Computed values

compound	space group	case	theory	remark	result	experiment
Y3TiO6	P-62m	P substituting for O (next to 2 Ti), 8.33% P	PBEsol	-	mean density of states in a window of roughly ±0.4 eV centred on EF 0.370 states/eV per atom; spin polarisation in the vicinity of the Fermi level 23.56 %; cell spin magnetic moment 0.643 μ_B; maximum site-projected spin moment 0.241 μ_B	-
PtSeTe	P3m1, trigonal	Cr(Pt), sublattice concentration 1/9	rev-vdW-DF2	doubtful	mean density of states in a window of roughly ±0.4 eV centred on EF 0.318 states/eV per atom	-
VSnO4	Cmmm, orthorhombic	neutral v(Sn), 24-atom supercell	PBEsol	doubtful	mean density of states in a window of roughly ±0.4 eV centred on EF 0.001 states/eV per atom; maximum site-projected spin moment 0.000 μ_B	-
WMoSi4	Fddd	Pb substituting for Mo, 1 in 4	vdW-DF-cx	-	mean density of states in a window of roughly ±0.4 eV centred on EF 0.333 states/eV per atom	-
BaHg	Pm-3m	neutral Hg interstitial, 32-atom cell	SCAN	-	mean density of states in a window of roughly ±0.4 eV centred on EF 0.693 states/eV per atom	-
LaPd2AsP	I4mm, tetragonal	-	PBEsol	-	mean density of states in a window of roughly ±0.4 eV centred on EF 0.340 states/eV per atom	-
TaNbAsP	Cm	under -0.75% of biaxial strain in the (010) plane (on the ordered crystal's own axes)	PBE	-	mean density of states in a window of roughly ±0.4 eV centred on EF 0.235 states/eV per atom	-
Ag4BC3	P-6m2, hexagonal	-	PBEsol	-	mean density of states in a window of roughly ±0.4 eV centred on EF 0.248 states/eV per atom	-
ScTe	P63/mmc, hexagonal	Cl(Te) (site 1 of 2), Cl doping level: 6.25%	PBE	-	mean density of states in a window of roughly ±0.4 eV centred on EF 0.692 states/eV per atom	-
NbMoCN	P3m1, trigonal	-	optB86b-vdW	-	mean density of states in a window of roughly ±0.4 eV centred on EF 0.328 states/eV per atom	-
Ti5CN4	R-3m	-	WC	-	mean density of states in a window of roughly ±0.4 eV centred on EF 0.386 states/eV per atom	-
Mn3Fe3Si2	P-6m2, hexagonal	Ga(Si) (site 1 of 2), Ga doping level: 25%	TPSS	-	mean density of states in a window of roughly ±0.4 eV centred on EF 0.884 states/eV per atom; spin polarisation in the vicinity of the Fermi level 2.97 %; cell spin magnetic moment 18.45 μ_B; maximum site-projected spin moment 1.586 μ_B	-
NbW3S7Se	Pm	neutral S vacancy (site 1 of 7), 24-atom cell	optB88-vdW	-	mean density of states in a window of roughly ±0.4 eV centred on EF 0.253 states/eV per atom	-
Pt2S2SeTe	P3m1, trigonal	neutral Pt(i), 24-atom supercell	rev-vdW-DF2	-	mean density of states in a window of roughly ±0.4 eV centred on EF 0.333 states/eV per atom	-
Pt4NiSi5	P3m1	-	LAK	-	mean density of states in a window of roughly ±0.4 eV centred on EF 0.345 states/eV per atom	-
Nb2ZrTiO8	I4/mmm	-	r2SCAN	doubtful	mean density of states in a window of roughly ±0.4 eV centred on EF 0.555 states/eV per atom; spin polarisation in the vicinity of the Fermi level 18.80 %	-
Si2GeC	P-4m2	-	GFN1-xTB (tight binding)	-	mean density of states in a window of roughly ±0.4 eV centred on EF 0.111 states/eV per atom; frequency of the highest optical mode at Γ in the computed cell 490.4 cm^-1	-
Cu2As	P4/nmm, tetragonal	-	r2SCAN+rVV10	-	mean density of states in a window of roughly ±0.4 eV centred on EF 0.288 states/eV per atom	-
HfTaNbC3	Imm2	-	PBEsol	-	mean density of states in a window of roughly ±0.4 eV centred on EF 0.287 states/eV per atom	-
Ti3Co4Al5	Pm, monoclinic	Hf(Ti) (site 3 of 3), sublattice concentration 1/6	r2SCAN	-	mean density of states in a window of roughly ±0.4 eV centred on EF 0.692 states/eV per atom	-
NiFe	Cmmm	Cu substituting for Fe (site 1 of 2), 1 in 18	PBE	-	mean density of states in a window of roughly ±0.4 eV centred on EF 0.895 states/eV per atom; spin polarisation in the vicinity of the Fermi level -53.74 %; cell spin magnetic moment 57.13 μ_B; maximum site-projected spin moment 2.744 μ_B	-
CoAs	Pnma, orthorhombic	-	PBE	-	mean density of states in a window of roughly ±0.4 eV centred on EF 0.579 states/eV per atom; maximum site-projected spin moment 0.257 μ_B	-
CoMg2Zn2O5	Imm2, orthorhombic	-	PBE	doubtful	mean density of states in a window of roughly ±0.4 eV centred on EF 0.306 states/eV per atom; spin polarisation in the vicinity of the Fermi level -84.97 %	-
CuAu-type NiPt	-	-	PBEsol	-	mean density of states in a window of roughly ±0.4 eV centred on EF 1.457 states/eV per atom; spin polarisation in the vicinity of the Fermi level -34.91 %; maximum site-projected spin moment 0.674 μ_B; isotropically averaged Drude plasma energy 7.065 eV; ωp (basal plane) 7.184 eV; intraband plasma energy for polarisation parallel to the c axis 6.819 eV	Ni0.5Pt0.5 (alloy, Fm-3m): ordered moment = 0.28 μB (for Ni, magnetic diffuse neutron scattering)
FeCoSi4	R-3m, rhombohedral	neutral V(Fe), 24-atom supercell	r2SCAN	-	mean density of states in a window of roughly ±0.4 eV centred on EF 0.447 states/eV per atom	-
IrRhAl4	I4/mmm, tetragonal	neutral V(Rh), 24-atom supercell	LDA	-	mean density of states in a window of roughly ±0.4 eV centred on EF 0.400 states/eV per atom	-
ordered Sn0.25Ge0.75	Cc, monoclinic	-	rSCAN	-	mean density of states in a window of roughly ±0.4 eV centred on EF 0.176 states/eV per atom	-
Lu3Sc5Te	P-62m, hexagonal	-	PBE	-	mean density of states in a window of roughly ±0.4 eV centred on EF 1.205 states/eV per atom; frequency of the highest optical mode at Γ in the computed cell 217.4 cm^-1; E_mix (ref. Lu8Te and Sc8Te, both P-62m) 0.123 meV atom⁻¹	-
LiCo2	P63/mmc, hexagonal	Ni(Co) (site 1 of 2), Ni doping level: 4.17%	PBEsol	-	mean density of states in a window of roughly ±0.4 eV centred on EF 1.012 states/eV per atom; spin polarisation in the vicinity of the Fermi level -54.67 %; cell spin magnetic moment 34.24 μ_B; maximum site-projected spin moment 1.660 μ_B	-
In2GaTe2Se	P3m1, trigonal	Pb(In) (next to 6 Te), Pb doping level: 25%	PBEsol	-	mean density of states in a window of roughly ±0.4 eV centred on EF 0.366 states/eV per atom	-
Li7Pb2	Cmmm, orthorhombic	Sb(Pb) (next to 13 Li and 1 Pb), sublattice concentration 1/8	PBEsol	-	mean density of states in a window of roughly ±0.4 eV centred on EF 0.221 states/eV per atom	-
BaAl2Si2	Pnma	-	PBE	-	mean density of states in a window of roughly ±0.4 eV centred on EF 0.135 states/eV per atom	-